Calculated properties

Crystal & Space group & Theory & Result & experiment \\
\hline
Rb$_{2}$Pt(H$_{2}$O$_{2}$)(CN)$_{4}$ & C2/c & r2SCAN meta-GGA & bulk modulus B 16 GPa & - \\
Cl6 H12 N4 Pt1 Sn1 & Cmce & r2SCAN+rVV10 & formation energy -0.73 eV atom⁻¹ & - \\
Al1 Ga1 Se3 & Cc & r2SCAN+rVV10 shifted to the HSE06 gap & refractive index at 589 nm nearly normal to the bc plane 2.67; refractive index for 589 nm light polarised parallel to the b-axis 2.68; 589 nm refractive index for polarization 7° off the c-axis 2.74 & - \\
Cl5 Hg1 K1 Mg1 & C2/c & r2SCAN+rVV10 & volume 26.5 A^3/atom & - \\
B4 Nb2 Sc1 & Immm & r2SCAN meta-GGA & Sc 3d contribution to N(E$_{F}$) in states per eV per Sc atom 0.35; Nb 4d contribution to N(E$_{F}$) in states per eV per Nb atom 0.47; B 2p contribution to N(E$_{F}$) in states per eV per B atom 0.065 & - \\
C13H18N2OS & Cc & r2SCAN+rVV10 & volume 8.7 A^3/atom & - \\
Bi2 Ca1 O6 Sn1 & R3 & r2SCAN meta-GGA & mean atoms-in-molecules (AIM) basin volume for Ca 11.5 Å3; mean atoms-in-molecules (AIM) basin volume for Bi 19.6 Å3; mean atoms-in-molecules (AIM) basin volume for Sn 10.4 Å3; mean atoms-in-molecules (AIM) basin volume for O 14.5 Å3 & - \\
ceria (CeO$_{2}$) & Fm$\bar{3}$m & r2SCAN meta-GGA & B/G ratio 2.45; longitudinal sound velocity 6.45 km/s; v$_{t}$ 3.32 km/s; average sound velocity 3.71 km/s; T$_{Debye}$ 465 K; glass limit of κ$_{lat}$ 1.3 W/m-K & longitudinal speed of sound = 6.357 km/s (cubic fluorite, ceramic, ultrasonic time of flight in Paris-Edinburgh press), transverse speed of sound = 3.39 km/s (cubic fluorite, ceramic, ultrasonic time of flight in Paris-Edinburgh press), Debye temperature = 455 K (polycrystal, calorimetric, T^3 term of the heat capacity below 10 K) \\
B1 Ir1 Rh2 Zr1 & P4/mmm & r2SCAN meta-GGA & reflectivity at 450 nm 58 %; reflectivity at 550 nm 46 %; reflectivity at 633 nm 42 %; reflectivity at 650 nm 42 % & - \\
Ni1 Pt1 Zn1 & C2/m & r2SCAN meta-GGA & electric field gradient V$_{zz}$ at Zn -2.22 ×10²¹ V/m²; η of the EFG at Zn 0.26; Zn quadrupolar coupling magnitude 6.55 MHz; highest nuclear quadrupole resonance frequency of zinc 1.94 MHz & - \\
Sr4HgF10 & I4/m & r2SCAN meta-GGA & electron occupation of the 5d subshell per mercury atom 10; mercury 5d band centre (filled states only, valence band top at zero) -3.09 eV; electron occupation of the 2p subshell per fluorine atom 5.8; fluorine 2p band centre (filled states only, valence band top at zero) -1.34 eV & - \\
C$_{8}$H$_{16}$N$_{6}$O$_{6}$S$_{2}$ & P$\bar{1}$ & r2SCAN+rVV10 & electron effective mass m* 6.90 m_0 & - \\
P2 Si1 Te3 Y6 & C2/m & r2SCAN+rVV10 & real part of the relative permittivity at 633 nm 6.4; dielectric loss factor ε″ at 633 nm wavelength 7.8 & - \\
Cu3 Y1 Zn2 & P6/mmm & r2SCAN meta-GGA & mean net atomic charge of Y from Bader analysis 1.70 e; mean net atomic charge of Cu from Bader analysis -0.44 e; mean net atomic charge of Zn from Bader analysis -0.19 e & - \\
Rb3AlO3 & C2/m & r2SCAN meta-GGA & bulk modulus B 42 GPa & - \\
Mg2PbBi2 & P-3m1 & r2SCAN+rVV10 & electric field gradient V$_{zz}$ at Bi 3.72 ×10²¹ V/m²; η of the EFG at Bi 0.00; Bi quadrupolar coupling magnitude 37.9 MHz; highest nuclear quadrupole resonance frequency of bismuth 6.32 MHz & - \\